Calculated properties

When GaAl2SbAs2 (space group P3m1) is calculated with DFT-PBE, the formation energy is -0.30 eV/atom. We ran DFT-PBE on Ga3As2P (space group I-4m2) and found that its incompressibility is 66 GPa. When Rb4CrS4 (space group P-43m) is calculated with optB88-vdW, the reciprocal of the direction-averaged inverse hole effective mass is 2.718 m0 and the highest spin magnetic moment among all atomic sites is 1.876 μ_B. We ran DFT-PBEsol on MgCdZn2Se4 (space group Pm) and found that its reciprocal of the direction-averaged inverse hole effective mass is 0.294 m0. When a sheet of MoReS4 (both in-plane lattice constants changed by +1.5%) is calculated with DFT-PBEsol, the D(E) averaged from about 0.2 eV below to about 0.2 eV above EF is 0.581 states/eV per atom, the E(ε) − E(0) is 4.851 meV per atom and the mean in-plane 2D stress (positive = tensile) is 1.809 N/m. We ran GFN1-xTB (tight binding) on Ge3Si (space group P6_3mc) (under biaxial strain of -0.8% in the (0001) plane) and found that its calculated band gap is 0.22 eV. When NbP (space group I4_1md) (-1% uniaxial deformation along [110]) is calculated with PET-OMAD-S (machine-learned potential) (remark: without LO-TO splitting), the highest Γ-point phonon frequency is 385 cm⁻¹. In experiments on unstrained NbP (I41md), the highest zone-centre phonon is 391 cm⁻¹ (single crystal, Raman at room temperature). We ran GW (G0W0 from PBE) on GaAl3N4 (space group P-43m) and found that its calculated band gap is 4.75 eV. In the lab, Al0.75Ga0.25N (alloy, wurtzite, P63mc) shows a band gap of 5.25 eV (film, 300 K, deep-UV photoluminescence). We ran DFT-PBE on 1T-RhTe2 (space group P-3m1) (remark: without LO-TO splitting) and found that its highest Γ-point phonon frequency is 181 cm⁻¹. We ran PET-OMat-S (machine-learned potential) on TiMoN2 (space group P-6) (+2% uniaxial deformation along [11-20]) and found that its cell volume per atom is 10.7 Å³/atom. We ran rev-vdW-DF2 on GeSi4C4Sn (space group P3m1) and found that its calculated band gap is 0.00 eV. When Sn2GeSi5 (space group Cmm2) is calculated with GFN1-xTB (tight binding), the incompressibility is 71 GPa. When cubic SrTiO3 (space group Pm-3m) (under biaxial strain of +0.8% in the (001) plane) is calculated with DFT-PBEsol, the cell volume per atom is 11.9 Å³/atom. Experiment gives unstrained SrTiO3 (Pm-3m) a volume of 11.91 Å³/atom (diffraction). When ZrHfSiO6 (space group P2) (under 2 GPa pressure) is calculated with optB88-vdW, the electron band mass is 0.60 m0. We ran rSCAN on face-centered cubic Pt and found that its cell volume per atom is 15.3 Å³/atom. In the lab, it shows a volume of 15.08 Å³/atom (diffraction). When baddeleyite-type TiO2 (space group P21/c) is calculated with DFT-r2SCAN, the calculated smallest valence-to-conduction band gap at the same k-point is 2.708 eV. In the lab, TiO2 (anatase, I41/amd) shows a smallest direct gap of 3.5 eV.